DFT results

1. trigonal Ti₃CN₂ (P3̄m1): revTPSS density of states within about 0.4 eV of the Fermi level 0.360 states/eV per atom
2. monoclinic Pb₂SnS₂Se (C2): HSEsol (remark: doubtful: the step to a band edge, which was taken from another method's bands, may not hold here) calculated band gap 0.00 eV
3. tetragonal CaRu₂Ge₂ (I4/mmm), neutral Ge vacancy, 25-atom cell, chemical potentials of the pure elements: PBE formation energy 3.65 eV
4. rhombohedral ScIn₂GaO₆ (R3), Sn at the Ga position, site fraction 1/4: PBE lattice constant a 5.425 Å, lattice constant c 14.52 Å, mean distance from the doped site to its 6 nearest neighbours 2.124 Å, change in volume per atom 2.539 %
5. LaYNb2O8 (C2), neutral Cu interstitial, 24-atom cell, from the pure elements: PBEsol (remark: doubtful: it includes the strain energy of another functional's geometry) formation energy 3.58 eV
6. orthorhombic ordered W₀.₅Mo₀.₅(010) surface (Cmmm), 11.1 Å thin film: PBEsol density of states within about 0.2 eV of the Fermi level 0.734 states/eV per atom
7. tetragonal SrTiO₃ (I4/mcm): WC (remark: doubtful: it includes the strain energy of another functional's geometry) formation energy -3.23 eV/atom; vs lab value: SrTiO3 (cubic, Pm-3m): formation enthalpy -1684 kJ/mol
8. trigonal Sc₂O₃ (P3̄m1), N at the O position (6-fold site), doped with 5.56% nitrogen: r2SCAN calculated widest gap near the Fermi level 2.503 eV, calculated gap between filled and empty levels 0.884 eV; vs lab value: undoped Sc2O3 (cubic, Ia-3): band gap 6.0 eV
9. trigonal Ag₇In₃ (P3m1): PBE density of states within about 0.4 eV of the Fermi level 0.325 states/eV per atom
10. rock-salt KCl: PET-MAD-S 1.6+D3(BJ) (machine-learned potential) volume 30.3 Å³/atom; vs lab value: volume 30.94 Å³/atom (diffraction)
11. tetragonal Fe₃Co₂Ni (P4/mmm): PBE formation energy -0.01 eV/atom
12. diamond-cubic Ge: PBEsol density of states within about 0.4 eV of the Fermi level 0.038 states/eV per atom, shear modulus (Hill average) 48.16 GPa, Young's modulus (Hill average) 116.9 GPa, elastic constant C11 115.9 GPa, elastic constant C12 43.94 GPa, elastic constant C44 58.55 GPa; vs lab value: shear modulus 54.8 GPa, Young's modulus 130.3 GPa (cubic, 298 K), C11 129 GPa (diamond), C12 48.2 GPa (single crystal), C44 66.7 GPa (cubic, single crystal)